Calculated properties

SnSi4CGe4 [R3m] | GGA-PBEsol | mean atomic volume: 20.3 Å3/atom
hexagonal niobium monoarsenide (NbAs) [#187] | GGA-PBEsol | mean atomic volume: 17.2 Å3/atom; vs measured: NbAs (I41md): volume 17.39 Å³/atom (diffraction)
Pt [Fm-3m], at 6 GPa | revTPSS | mean atomic volume: 14.7 Å3/atom; vs measured: Pt (Fm-3m) at ambient pressure: volume 15.09 Å³/atom (diffraction)
Ti [Im-3m] | DFT-LDA | mean atomic volume: 15.9 Å3/atom; vs measured: volume 17.68 Å³/atom (298 K, diffraction)